DFT results

tantalum trichloride [C2/m] | optB86b-vdW | unit-cell edge length a 6.138 angstrom | unit-cell parameter b 9.807 angstrom | c lattice constant 6.364 angstrom | unit-cell angle β 106.45 deg
D022 Pd3Ta [I4/mmm] | RPBE | magnetization M 0.00 Bohr magnetons per atom
α-silver orthovanadate | LDA | V/N 13.3 Å³ per atom; vs experiment: volume 14.58 Å³/atom (100 K, diffraction)
TbVO4 [I41/amd] | r2SCAN (remark: 4f levels left out) | calculated direct band gap 3.35 eV
CsSbS2 [P2_1/c] | SCAN | unit-cell edge length a 7.776 angstrom | unit-cell parameter b 9.813 angstrom | c lattice constant 7.116 angstrom | unit-cell angle β 101.41 deg; vs experiment: a = 7.715, c = 7.059 Å (structure determination, on the paper's own axes)
iridium disulfide [Pnma] | revPBE+D3 | unit-cell edge length a 19.641 angstrom | unit-cell parameter b 3.558 angstrom | c lattice constant 5.583 angstrom; vs experiment: a = 19.791, b = 3.567, c = 5.624 Å (diffraction, on the paper's own axes)
α-SnSe [Pnma] | rVV10 | calculated direct band gap 0.81 eV; vs experiment: smallest direct gap 1.07 eV (orthorhombic (GeS-type, Pnma), single crystal, 20 K, photoreflectance)
cubic calcium titanate | SCAN | unit-cell edge length a 3.845 angstrom; vs experiment: a = 3.85 Å (cubic perovskite, pseudocubic)